Simulation summary

the W3Mo2Si10(100) surface (C2/m) (8.3 Å thick) was studied in DFT-r2SCAN, where its N(E) within ~0.2 eV of EF equals 0.401 states/eV per atom.

An ultrathin sheet of CdCl2-type CoCl2 (R-3m) (layer count 4) was studied in r²SCAN+rVV10, where its electron affinity equals 5.4 eV.

Within HSE06+D3(BJ), the wurtzite MgO(11-20) surface (P6_3mc) (6.6 Å thick) is found to have an ionization potential of 6.8 eV. As measured, MgO (Fm-3m) has an ionisation energy of 6.7 eV (MIES).

A substitutional C impurity at the N site (C_{N}) in c-Hf3N4 (1 in every 16 substituted) was studied in DFT-r2SCAN, where its ΔE_sub equals 3.7 eV.

the WGeSi(100) surface (I4mm) (8.1 Å thick) was studied in optB88-vdW (remark: doubtful: it includes the strain energy of another functional's geometry), where its surface formation energy equals 2.2 J m-2.

Within PBE+D3(BJ), a sheet of GaS (P-6m2) (4 layers) is found to have a mean nearest-neighbour distance of 2.355 Å, a distance between the outermost atomic planes of 27.70 Å and an average interlayer spacing of 7.678 Å.

Within DFT-PBE, TaSiC2 (P6_3mc) is found to have an atomic volume of 12 Å³ per atom.

Within revPBE, PtCoNi6 (P4/mmm) is found to have a N(E) within ~0.4 eV of EF of 1.417 states/eV per atom, a spin polarization near the Fermi level of -66.54 % and a maximum atom-resolved spin moment of 1.819 Bohr magnetons.

Neutral Se on the S site (Se_{S}) in WMoS2Se2 (P-6m2) (24-atom supercell, elemental reference states) was studied in rev-vdW-DF2, where its defect formation enthalpy ΔHf equals 0.6 eV.

The (010) surface of HfSiO4 (Cmmm) (13.1 Å film) was studied in DFT-r2SCAN, where its electron affinity equals 5.3 eV.

Within DFT-PBE, the (100) surface of HfO2 (P42/nmc) (5.3 Å film) is found to have an electron affinity of 2.0 eV. As measured, HfO2 (phase not stated) has an electron affinity of 2.7 eV.

2H-MoS2 (P6_3/mmc) was studied in r²SCAN+rVV10, where its computed maximum gap around the Fermi energy equals 1.013 eV and its computed HOMO-LUMO gap equals 1.013 eV.

Sn3SiGe2O12 (P2) was studied in HSE03, where its computed VBM–CBM gap equals 3.8 eV.

Th2Se3S3 (Pm) was studied in r²SCAN+D3(BJ), where its reciprocal of the direction-averaged inverse hole effective mass equals 1.129 m_e, its Voigt–Reuss–Hill shear modulus equals 16.88 GPa, its Hill Young's modulus EH equals 43.10 GPa, its energy of mixing ΔE_mix (reference states: ThSe3 and ThS3, both in space group P21/m) equals 12.65 meV per atom and its Hill-averaged Poisson ratio equals 0.276.

Within DFT-PBEsol, N substituting for S in MnS (R-3m) (1 in 14) (remark: doubtful) is found to have a net spin magnetisation per cell of 0.003 Bohr magnetons and a maximum atom-resolved spin moment of 3.932 Bohr magnetons.

the Sc3Al2N5(100) surface (C2/m) (17.6 Å thick) was studied in DFT-PBEsol, where its surface formation energy equals 3.1 J m-2.

Within DFT-r2SCAN, a substitutional Ta impurity at the Ti site (Ta_{Ti}) (site 1 of 2) in Ti4Co4SbAs3 (P-43m) (1 in every 8 substituted) is found to have a ΔE_sub of 1.7 eV.

the Co2GeS2Se(001) surface (P2_1) (5.5 Å thick) was studied in DFT-PBE, where its E_vac − EF equals 4.9 eV.

Within DFT-HSE06, the CdBe4S3Se2(11-20) surface (R3m) (3.6 Å thick) is found to have a computed direct gap Eg,dir of 4.298 eV.

An ultrathin sheet of GeBi2Te4 (R-3m) (layer count 2) was studied in vdW-DF-cx, where its electron affinity equals 4.4 eV.

Within PET-OMat-S (machine-learned potential), PbSiGe2 (P3m1) is found to have an atomic volume of 27 Å³ per atom.

Within HSE06@PBE, P substituting for S in orthorhombic SiS2 (Ibam) (1 in 24) is found to have a computed HOMO-LUMO gap of 1.767 eV, a net spin magnetisation per cell of 1 Bohr magnetons and a maximum atom-resolved spin moment of 0.265 Bohr magnetons.

Within DFT-PBE, a neutral Sb interstitial (Sb_{i}) in Al4As3Sb (Cm) (+1.2% biaxial epitaxial strain on (10-10) (ordered-phase indexing), 32-atom simulation cell, elemental phases as reference) (remark: doubtful: it includes the strain energy of another functional's geometry) is found to have a defect formation enthalpy ΔHf of 3.4 eV.

the Nb2CN(010) surface (C2/m) (7.9 Å thick) was studied in PET-OMat-S (machine-learned potential), where its surface formation energy equals 2.4 J m-2.

Neutral B at an interstitial site (B_{i}) in ZrTiN2 (R-3m) (periodic cell with 28 atoms) was studied in optB86b-vdW, where its N(E) within ~0.4 eV of EF equals 0.371 states/eV per atom.

Within WC, the B2NP(11-20) surface (P3m1) (8.7 Å thick) (remark: doubtful: it includes the strain energy of another functional's geometry) is found to have a surface formation energy of 0.0 J m-2.

The (110) surface of Fe2CoPd (P4/mmm) (7.8 Å film) was studied in DFT-PBE, where its N(E) within ~0.2 eV of EF equals 0.893 states/eV per atom and its maximum atom-resolved spin moment equals 3.008 Bohr magnetons.

Within DFT-PBEsol, a substitutional Al impurity at the Sn site (Al_{Sn}) in ThCoSn (P-62m) (1 in every 9 substituted) is found to have a N(E) within ~0.4 eV of EF of 0.522 states/eV per atom.

Within DFT-PBEsol, the (010) surface of HfTiSi4 (Amm2) (7.2 Å film) is found to have an E_vac − EF of 4.6 eV.

wurtzite CdSe was studied in DFT-PBEsol, where its atomic volume equals 28 Å³ per atom. As measured, CdSe (P63mc) has a volume of 28.05 Å³/atom (diffraction).

A substitutional F impurity at the C site (F_{C}) (next to 2 Hf and 4 Ta) in HfTaC2 (P4/mmm) (1 in every 16 substituted) was studied in DFT-PBEsol (remark: doubtful), where its ΔE_sub equals -1.8 eV.

Within PET-OMat-S (machine-learned potential), the (001) surface of CoAl2 (I4/mmm) (4.1 Å film) is found to have a surface formation energy of 1.3 J m-2.